When Al3CuGaInO8 [R3m] (-1.5% isotropic strain within the (0001) plane) is calculated with TASK, the calculated smallest direct gap is 0.748 eV. When CsCl2 (cesium chloride) [C2/m] (in the CsBr2 lattice) is calculated with r²SCAN, the calculated smallest direct gap is 2.944 eV. We ran TPSS on SrHfF6 (strontium hafnium fluoride) [Fm-3m] and found that its calculated smallest direct gap is 7.817 eV. When AgAlSnS4 (silver aluminum tin sulfide) [I-4] is calculated with DSH, the calculated smallest direct gap is 3.462 eV. We ran r²SCAN+D3(BJ) on S4Se6Sn4Ti [P3m1] and found that its calculated smallest direct gap is 0.603 eV. When Au2CdSSeSnTe2 [Cm] is calculated with HSE, the calculated smallest direct gap is 0.588 eV. We ran r²SCAN0+SOC on AlB2Ga2N5 [R3m] and found that its calculated smallest direct gap is 5.798 eV. When NaCaLaBr6 [P3] (-2.25% biaxial strain in the (11-20) plane) is calculated with WC, the calculated smallest direct gap is 3.160 eV. We ran rev-vdW-DF2 on OTeZr [P4/nmm] and found that its calculated smallest direct gap is 0.853 eV. We ran r²SCAN on zinc(II) oxide (-0.75% isotropic strain within the (10-10) plane) and found that its calculated smallest direct gap is 1.238 eV. In experiments on unstrained ZnO (wurtzite, P63mc), the band gap is 3.2 eV. When LiBa4AuC2O10 [I-42m] is calculated with r²SCAN+D3(BJ), the calculated smallest direct gap is 2.644 eV. When BGa3P4 [R3m] is calculated with HSE, the calculated smallest direct gap is 1.571 eV. We ran LDA on calcium sulphate [Cmcm] and found that its calculated smallest direct gap is 5.625 eV. When LuMoO4Cl [P-1] (+2% biaxial strain in the (001) plane, other dimensions held) is calculated with optPBE-vdW, the calculated smallest direct gap is 2.953 eV. We ran HSE on Cu4HfTe4 (copper hafnium telluride) [I-42m] and found that its calculated smallest direct gap is 2.302 eV. We ran HSE on NaSnBr3 [Cmc21] (+0.5% biaxial strain in the (010) plane) and found that its calculated smallest direct gap is 3.188 eV. When AlAs2In3P2 [Cmm2] is calculated with r²SCANh, the calculated smallest direct gap is 1.550 eV. When In3P2Sb [I-4m2] (pressurized to 2 GPa) is calculated with HSE, the calculated smallest direct gap is 0.788 eV. We ran HSE on CsCl-type strontia and found that its calculated smallest direct gap is 4.302 eV. Measurements on SrO (NaCl type, Fm-3m) find a smallest direct gap of 5.79 eV (single crystal, 2 K, direct gap at X point). We ran GW (G0W0@PBE) on h-boron nitride [P63/mmc] (P63/mmc before relaxation) and found that its calculated smallest direct gap is 6.098 eV. As measured, BN (hexagonal (h-BN), P63/mmc) has a smallest direct gap of 6.4 eV (film, 300 K, photocurrent spectroscopy). When ordered Mg0.5Hg0.5O [R-3m] is calculated with HSE, the calculated smallest direct gap is 3.734 eV. We ran r²SCAN on Mg2Hg2ZnSe5 (magnesium mercury zinc selenide) [R3m] and found that its calculated smallest direct gap is 0.694 eV. We ran LDA on LiZrPtGa intermetallic [F-43m] (+4.5% isotropic strain within the (001) plane) and found that its calculated smallest direct gap is 1.460 eV. We ran GGA-PBEsol on Pb4SnTe5 (lead tin telluride) [R-3m] (-2% isotropic strain within the (0001) plane) (remark: doubtful: the gap is so narrow that the bands may be crossed or inverted) and found that its calculated smallest direct gap is 0.366 eV. Experimentally, Pb0.8Sn0.2Te (alloy, Fm-3m) has a band gap of 0.21 eV (300 K, p-type, near-surface region, from extrapolation of capacitance curve, electrolyte capacitance-voltage). When Na2MgZrTe4 (sodium magnesium zirconium telluride) [P2/m] is calculated with HSE, the calculated smallest direct gap is 0.739 eV. We ran r²SCAN on indium monosulfide [Pnnm] (biaxially strained by +1% in the (001) plane, cell otherwise fixed) and found that its calculated smallest direct gap is 2.059 eV. In experiments on unstrained InS (orthorhombic, Pnnm), the smallest direct gap is 2.58 eV (single crystal, 10 K, optical absorption). When iodine bromide [Cmcm] is calculated with RS-DDH+SOC, the calculated smallest direct gap is 3.024 eV. We ran mBEEF on dipotassium tellurate [I4/mmm] and found that its calculated smallest direct gap is 2.432 eV. We ran HSE on In3PS3 [Cm] (in the In3AsS3 lattice) and found that its calculated smallest direct gap is 1.422 eV. When elpasolite AlF6K2Li is calculated with PBEsol+SOC, the calculated smallest direct gap is 7.778 eV. When sinoite (disilicon dinitride oxide) (-4.5% isotropic strain within the (010) plane) is calculated with HSE, the calculated smallest direct gap is 7.414 eV. We ran HSE on NaLi2Nb3O6 [Cm] and found that its calculated smallest direct gap is 2.514 eV.